crystal	space group	case	method	remark	ω_max(Γ) [cm⁻¹]	lab value
orthorhombic Sr2ScNbO6	Pmm2	-	MACE-MPA-0 (machine-learned potential)	without LO-TO splitting	761	-
tetragonal SiS2	I-42d	-	PBEsol	without LO-TO splitting	541	SiS2 (bulk chain structure of edge-sharing tetrahedra, Ibam): highest zone-centre phonon 630 cm⁻¹ (Raman)
HfSTe	-	two-dimensional crystal, -0.5% biaxial strain in its plane	MACE-MPA-0 (machine-learned potential)	without LO-TO splitting	268	-
tetragonal InBN2	P-4m2	+0.5% uniaxial strain along [110]	PBE	without LO-TO splitting	863	-
tetragonal Zn4SSe2Te	I-4	-	PBE	without LO-TO splitting	269	-
trigonal YIn2N3	P-3m1	-	r2SCAN+rVV10	without LO-TO splitting	586	-
LiInS2	Pna21	-	r2SCAN	without LO-TO splitting	380	highest zone-centre phonon 400.4 cm⁻¹ (single crystal, polarized infrared reflectivity fit)
TiWNi4	F-43m	-	PET-OMat-S (machine-learned potential)	without LO-TO splitting	414	-
lonsdaleite (C)	P63/mmc	+2% biaxial strain in the (0001) plane	MACE-MPA-0 (machine-learned potential)	without LO-TO splitting	1205	unstrained C (diamond, Fd-3m): highest zone-centre phonon 1332 cm⁻¹ (single crystal, T2g, Raman)
monoclinic BiGaO3	C2/m	-	MACE-MPA-0 (machine-learned potential)	without LO-TO splitting	618	-
cubic Ru2FeV	Fm-3m	-	PBEsol	without LO-TO splitting	232	-
hexagonal calcium hydride chloride	P63/mmc	-	PET-OMAD-S (machine-learned potential)	without LO-TO splitting	1125	-
hexagonal Al2SeS	P-6m2	-	PBE+D4	without LO-TO splitting	483	-
tetragonal In2O2Te	I4/mmm	-	SevenNet-l3i5 (machine-learned potential)	without LO-TO splitting	470	-
SnGe4Se3Te2	R3m	-	PET-OMAD-S (machine-learned potential)	without LO-TO splitting	189	-
cubic MnPdNiIn	F-43m	-	PET-OMat-S (machine-learned potential)	without LO-TO splitting	190	-
CdHg5S6	Pm	-	PET-OMat-S (machine-learned potential)	without LO-TO splitting	268	-
tetragonal caesium tetrachloropalladate(II)	P4/mmm	-	r2SCAN	without LO-TO splitting	313	-
tetragonal LaCrO2S	P4/mmm	-	PET-OMat-S (machine-learned potential)	not the ground state; without LO-TO splitting	460	-
rhombohedral GdGa2AlO6	R3	-	MACE-MPA-0 (machine-learned potential)	without LO-TO splitting	679	-
BAlN2	Pmn21	-	SevenNet-l3i5 (machine-learned potential)	without LO-TO splitting	960	-
tetragonal gallium orthotantalate	I41/amd	-	r2SCAN	without LO-TO splitting	948	-
tetragonal AlInSb2	P-4m2	+0.75% uniaxial strain along [001]	PET-OMAD-S (machine-learned potential)	without LO-TO splitting	302	-
AlN	F-43m	+1% uniaxial strain along [001]	PBE	without LO-TO splitting	638	AlN (F-43m): highest zone-centre phonon 646 cm⁻¹ (film, infrared spectroscopic ellipsometry)
hexagonal ScZn3C2	P6/mmm	-	WC	without LO-TO splitting	475	-
orthorhombic Ge3Si5	Amm2	+1.5% biaxial strain in the (001) plane	Tersoff (force field)	without LO-TO splitting	494	-
tetragonal Sc3In2N5	I4/mmm	+1.5% biaxial strain in the (001) plane	PBE	without LO-TO splitting	621	-
In3GaTe2Se2	P3m1	-1.5% uniaxial strain along [1-100]	PBE+D3(BJ)	without LO-TO splitting	247	-
trigonal Al2NP	P3m1	-	MACE-MPA-0 (machine-learned potential)	without LO-TO splitting	642	-
tetragonal Pb2SSe	P4/mmm	-	r2SCAN	without LO-TO splitting	88	-
Na2TaNbO6	Fm-3m	-	SevenNet-l3i5 (machine-learned potential)	without LO-TO splitting	917	-
Hg3SSe2	P-3m1	-	PET-MAD-S 1.6 (machine-learned potential)	without LO-TO splitting	189	-